Simulation summary

intermetallic RuRhZn₆ (space group Fm3̄m, cubic) / r2SCAN / magnetic moment 0.00 μB per atom
yttrium bismuth oxide Y₃BiO₆ (space group R3̄, rhombohedral) / r2SCAN+rVV10 / magnetic moment 0.00 μB per atom
niobium iron nickel silicide Nb₄Fe₅Ni₂Si (space group C2/m, monoclinic) / r2SCAN / magnetic moment 0.00 μB per atom
Li3Ba4CuP4 (space group P63/mmc) / r2SCAN+rVV10 / magnetic moment 0.00 μB per atom
calcium metaplumbate (space group R3c, rhombohedral) / HSE06 / magnetic moment 0.00 μB per atom
strontium praseodymium aluminum oxide SrPrAlO₄ (space group I4mm, tetragonal) / r2SCAN (remark: 4f moments left out) / magnetic moment 0.00 μB per atom
bismuth mercury sulfide Bi₂HgS₄ (space group C2/m, monoclinic) / r2SCAN+rVV10 / magnetic moment 0.00 μB per atom
platinum antimonide Pt₂Sb (space group Pnma, orthorhombic) / r2SCAN / magnetic moment 0.00 μB per atom
palladium indium phosphide Pd₃In₂P (space group Cmcm, orthorhombic) / r2SCAN / magnetic moment 0.00 μB per atom
gallium orthoarsenate (space group P1̄, triclinic) / r2SCAN / magnetic moment 0.00 μB per atom
SrCaRu2Al2B (space group I4mm) / r2SCAN / magnetic moment 0.00 μB per atom
Cu12Cd6Si5As2Te11S12 (space group P1) / r2SCANh / magnetic moment 0.00 μB per atom
cubic pyrochlore terbium digermanate / r2SCAN (remark: 4f moments left out) / magnetic moment 0.00 μB per atom
2H-copper(I) ferrite (space group P6₃/mmc, hexagonal) / r2SCAN / magnetic moment 0.00 μB per atom; vs experimental value: CuFeO2 (delafossite, rhombohedral, R-3m): saturation moment per atom = 1.25 μB (powder, in a saturating field, 8 K, pulsed-field magnetization)
Ge₂HoNaTe₄ (space group R3̄m, rhombohedral) / r2SCAN+rVV10 (remark: 4f moments left out) / magnetic moment 0.00 μB per atom
cesium palladium rhodium oxide CsPd₂Rh₂O₈ (space group Cmcm, orthorhombic) / r2SCAN (remark: the magnetic order is undecided) / magnetic moment 0.08 μB per atom